{"formula": "Zr6CN5", "sg": "P2/m, #10", "case": "neutral vacancy on the Zr sublattice (site 1 of 4), 24-atom cell, chemical potentials of the pure elements", "xc": "DFT-LDA", "remark": "doubtful: it includes the strain energy of another functional's geometry", "formation enthalpy [eV]": 4.25}
{"formula": "calcium cadmium chloride CaCdCl4", "sg": "C2/m, #12", "xc": "PBE+D3(BJ)", "formation energy [eV atom⁻¹]": -1.87}
{"formula": "MgZn2O3", "sg": "Immm", "case": "neutral O vacancy (site 2 of 2), 30-atom cell", "xc": "GGA-PBEsol", "mean radial displacement of the defect's first coordination shell (positive outward) [Å]": -0.079, "largest atomic shift in the host crystal [Å]": 0.264}
{"formula": "Ti-Nb-Al compound Ti4Nb3Al9", "sg": "P4/mmm, #123", "case": "Mn on the Ti site (site 2 of 3), 1 in every 8 substituted", "xc": "GGA-PBEsol", "density of electronic states g(E) within roughly 0.4 eV on either side of the Fermi level [states/eV per atom]": 0.620, "spin polarization near EF [%]": -3.91, "net magnetic moment of the simulation cell (spin only) [μB]": 2.029, "highest spin moment of any atom [μB]": 2.515}
{"formula": "hexagonal vanadium disilicide", "case": "(0001) slab, film 4.2 angstroms in thickness", "xc": "GGA-PBEsol", "work function φ [eV]": 4.23, "observed": "VSi2 (P6222): work function 3.2 eV (298 K)"}
{"formula": "Co-Cu compound Co3Cu", "sg": "Pm-3m, #221", "xc": "MACE-MPA-0 (machine-learned potential)", "formation energy [eV atom⁻¹]": 0.13}
{"formula": "CoPtSi4", "sg": "R-3m", "xc": "SevenNet-l3i5 (machine-learned potential)", "bulk elastic modulus [GPa]": 153}
{"formula": "MoSTe", "case": "free-standing 2D crystal", "xc": "PET-OMat-S (machine-learned potential)", "average two-dimensional elastic modulus E2D [N/m]": 92.89}
{"formula": "niobium tantalum carbide Nb4Ta2C3", "sg": "C2/m, #12", "xc": "PET-OMat-S (machine-learned potential)", "cell volume per atom [A^3/atom]": 14.2}
{"formula": "β-lithium metagallate", "case": "(100) slab, film 13.5 angstroms in thickness", "xc": "PW91", "calculated Eg [eV]": 2.06, "observed": "bulk LiGaO2 (orthorhombic, Pna21): band gap 5.6 eV"}
{"formula": "Zr-Ir compound Zr2Ir", "sg": "I4/mcm, #140", "case": "Cu on the Ir site, 1 in every 8 substituted", "xc": "GGA-PBEsol", "density of electronic states g(E) within roughly 0.4 eV on either side of the Fermi level [states/eV per atom]": 1.157}
{"formula": "TiW2CN2", "sg": "P-6m2, #187", "case": "(11-20) slab, film 8.6 angstroms in thickness", "xc": "GGA-PBE", "density of electronic states g(E) within roughly 0.2 eV on either side of the Fermi level [states/eV per atom]": 0.525}
{"formula": "molybdenum tantalum vanadium oxide MoTaV2O8", "sg": "Cm, #8", "xc": "r²SCAN", "remark": "doubtful: the cell and its end members may not have kept one structure", "ΔE_mix vs. Cm MoV3O8 and Cm MoTa3O8 [meV per atom]": -73.93}
{"formula": "Heusler LiAg2Sn", "sg": "Fm-3m", "case": "Rh substituting for Ag, 1 in 16", "xc": "GGA-PBE", "density of electronic states g(E) within roughly 0.4 eV on either side of the Fermi level [states/eV per atom]": 0.277}
{"formula": "ruthenium vanadium oxide RuVO4", "sg": "Cmmm, #65", "case": "(100) slab, film 13.0 angstroms in thickness", "xc": "optB88-vdW", "remark": "doubtful: it includes the strain energy of another functional's geometry", "surface energy γ [J m-2]": 1.30}
{"formula": "ScSbSeTe2", "case": "neutral antisite Te on the Sb sublattice in a sheet, 35-atom host supercell", "xc": "r²SCAN+rVV10", "net magnetic moment of the simulation cell (spin only) [μB]": 1, "highest spin moment of any atom [μB]": 0.201}
{"formula": "tantalum tungsten nitride TaWN2", "sg": "Pmm2, #25", "case": "O on the N site (next to 4 Ta and 2 W), x_O = 6.25%", "xc": "r²SCAN", "density of electronic states g(E) within roughly 0.4 eV on either side of the Fermi level [states/eV per atom]": 0.368}
{"formula": "magnesium zinc oxide MgZnO2", "sg": "R-3m, #166", "case": "Cl on the O site, 1 in every 14 substituted", "xc": "SevenNet-0 (machine-learned potential)", "substitution energy E_sub [eV]": 4.20}
{"formula": "Nb-Mo compound NbMo2", "sg": "Fmmm, #69", "xc": "PET-OMAD-S (machine-learned potential)", "remark": "without LO-TO splitting", "top zone-centre optical mode [cm⁻¹]": 227}
{"formula": "In2Sn2O6IBr", "sg": "Fmmm, #69", "xc": "SevenNet-0 (machine-learned potential)", "bulk elastic modulus [GPa]": 90}
{"formula": "hafnium zirconium titanium oxide Hf2ZrTiO8", "sg": "I-4, #82", "case": "neutral antisite Zr on the Hf sublattice (4-fold site), 24-atom host supercell", "xc": "HSE", "calculated maximum gap around the Fermi energy [eV]": 5.119, "calculated E_LUMO − E_HOMO [eV]": 5.119}
{"formula": "Hf2V2CN3", "sg": "C2/m, #12", "xc": "GGA-PBEsol", "cell volume per atom [A^3/atom]": 10.2}
{"formula": "Ta-Nb-Al compound TaNb3Al12", "sg": "Pmmm, #47", "case": "Ti on the Nb site (site 2 of 2), 1 in every 6 substituted", "xc": "GGA-PBE", "lattice parameter a [Å]": 3.851, "b-axis length [Å]": 7.701, "unit-cell edge length c [Å]": 8.621, "average distance from the dopant site to its 12 nearest neighbors [Å]": 2.821, "change in average atomic volume [%]": -0.031}
{"formula": "lanthanum manganese germanide LaMn2Ge2", "sg": "I4/mmm, #139", "xc": "DFT-LDA", "net magnetization [μ_B/atom]": 0.76, "observed": "net moment 0.624 μB/atom (roughly, the net moment of a noncollinear order, at 10 K, by SQUID magnetometry, on a single crystal)"}